When Sn substituting for Ga (site 4 of 6) in Ga6Te3SeS2 (space group Cm) (1 in 18) is calculated with r2SCAN+D3(BJ), the theoretical largest spacing between adjacent energy levels near the Fermi level is 1.171 eV and the theoretical energy gap between occupied and unoccupied states is 0.000 eV.
We ran GGA-PBEsol on a sodium atom occupying a lithium lattice site (Na_Li) in ZnLiRbO₂ (space group I-4m2, tetragonal) (substitution level 1/5) and found that its theoretical largest spacing between adjacent energy levels near the Fermi level is 2.086 eV and its theoretical energy gap between occupied and unoccupied states is 2.086 eV.
We ran GGA-PBEsol on a phosphorus atom occupying a nitrogen lattice site (P_N) (next to 2 Ga and 2 In) in AlGa₂In₃N₆ (space group P2, monoclinic) (substitution level 1/12) (remark: doubtful: it relaxed to a cell whose proportions differ from the given one's by over 8%) and found that its theoretical largest spacing between adjacent energy levels near the Fermi level is 0.240 eV and its theoretical energy gap between occupied and unoccupied states is 0.240 eV.
We ran r²SCAN on a neutral Ga vacancy (site 6 of 7) in Ga7P6Sb (space group R3m) (42-atom cell) and found that its theoretical largest spacing between adjacent energy levels near the Fermi level is 0.506 eV and its theoretical energy gap between occupied and unoccupied states is 0.000 eV.
We ran PBE0 on a gold atom occupying a silver lattice site (Au_Ag) (site 2 of 4) in HgAg₄Ge₂S₇ (space group Cc, monoclinic) (substitution level 1/8) and found that its theoretical largest spacing between adjacent energy levels near the Fermi level is 2.488 eV and its theoretical energy gap between occupied and unoccupied states is 2.488 eV.
We ran MS1 on NbBa₂N₃ (space group C2/c, monoclinic) and found that its theoretical largest spacing between adjacent energy levels near the Fermi level is 2.337 eV and its theoretical energy gap between occupied and unoccupied states is 2.337 eV.
When Sb substituting for Te in stannite Cu2ZnSiTe4 (space group I-42m) (1 in 16) is calculated with MS-PBEl, the theoretical largest spacing between adjacent energy levels near the Fermi level is 0.213 eV and the theoretical energy gap between occupied and unoccupied states is 0.000 eV. In the lab, undoped Cu2ZnSiTe4 (stannite, I-42m) shows a band gap of 1.47 eV (300 K, direct).
When a neutral zirconium-on-copper antisite (Zr_Cu) (next to 1 Cu, 2 S, 2 Te and 2 Zr) in ZrCu₂STe₂ (space group P-1, triclinic) (cell size N_atoms = 24) is calculated with PBEsol0 (remark: doubtful: a hybrid seldom loses a moment, so this one has probably kept a false state from its start), the theoretical largest spacing between adjacent energy levels near the Fermi level is 0.460 eV, the theoretical energy gap between occupied and unoccupied states is 0.000 eV, the total spin magnetic moment of the cell is 0.000 μ_B and the maximum local spin moment is 0.005 μ_B.
When an iridium atom occupying a tantalum lattice site (Ir_Ta) in TaLaBa₂O₆ (space group R-3, rhombohedral) (substitution level 1/4) is calculated with HSE, the theoretical largest spacing between adjacent energy levels near the Fermi level is 2.227 eV, the theoretical energy gap between occupied and unoccupied states is 1.400 eV, the total spin magnetic moment of the cell is 2 μ_B and the maximum local spin moment is 1.095 μ_B.
We ran DD-RSH-CAM on CaInAlS4 (space group Cmcm) and found that its theoretical largest spacing between adjacent energy levels near the Fermi level is 3.215 eV and its theoretical energy gap between occupied and unoccupied states is 3.215 eV.
When SnZrBa₂O₆ (space group Fm-3m, cubic) is calculated with evGW@r2SCAN, the theoretical largest spacing between adjacent energy levels near the Fermi level is 6.561 eV and the theoretical energy gap between occupied and unoccupied states is 6.561 eV. Experiment gives BaZr0.5Sn0.5O3 (alloy, Pm-3m) a band gap of 4.2 eV (UV-vis diffuse reflectance at room temperature).
We ran HSE on a neutral vacancy on the indium sublattice (V_In) (site 3 of 3) in In₅P₃Sb₂ (space group C2, monoclinic) (cell size N_atoms = 40) and found that its theoretical largest spacing between adjacent energy levels near the Fermi level is 0.627 eV and its theoretical energy gap between occupied and unoccupied states is 0.000 eV.